Calculated properties

We ran r2SCAN on Pt₂Ni₃Al₅ (P2/m, no. 10) and found that its shortest Pt–X distance (X in the first shell) is 2.582 Å and its longest Pt–X distance (X = first-shell neighbor) is 2.997 Å.

We ran PBEsol on cristobalite-type GeO₂ (P4₁2₁2, no. 92) and found that its mean atomic volume is 14.9 Å3/atom. Measurements on GeO2 (P42/mnm) find a volume of 9.22 Å³/atom (diffraction).